DFT results

* cubic Sc2RuNi in Fm-3m: vdW-DF3-opt1 atomic volume 16 A^3/atom
* monoclinic Mg2CaI6 in C2/m: rVV10 atomic volume 37 A^3/atom
* monoclinic ordered In0.5Ga0.5P0.5Sb0.25As0.25 in P2: PBEsol atomic volume 25 A^3/atom
* hexagonal LiSnN in P63mc: MACE-MPA-0 (machine-learned potential) atomic volume 15 A^3/atom
* L21 MnCo2Sn, uniaxial strain ε = -3% along [110]: r2SCAN atomic volume 13 A^3/atom; vs experiment: unstrained MnCo2Sn (Fm-3m): volume = 13.57 Å³/atom (diffraction)
* tetragonal NbSiSb in P4/nmm: MS1 atomic volume 18 A^3/atom
* monoclinic ordered Mg0.2Cd0.2Zn0.6S0.2Se0.8 in Cm: HSE06 atomic volume 24 A^3/atom
* Au3NbSe2STe in Cm: HISS atomic volume 28 A^3/atom
* trigonal Ti3Se2Te4 in P-3m1: rVV10 atomic volume 26 A^3/atom
* BeTe in F-43m, -1.5% uniaxial strain along [110]: GFN1-xTB (tight binding) atomic volume 21 A^3/atom
* InVO4-III: N12 atomic volume 14 A^3/atom; vs experiment: volume = 13.53 Å³/atom (diffraction)
* Z-phase TaCrN in P4/nmm: HISS atomic volume 11 A^3/atom
* cubic Ba2TiSnO6 in Fm-3m: AM05 atomic volume 13 A^3/atom
* BaSrPtGa in R3m, at 2 GPa: MS1 atomic volume 33 A^3/atom
* orthorhombic Ge7C in Amm2, -0.8% (001) biaxial strain: GFN1-xTB (tight binding) atomic volume 21 A^3/atom
* orthorhombic AgNCO in Cmcm: HSE06+D3 atomic volume 16 A^3/atom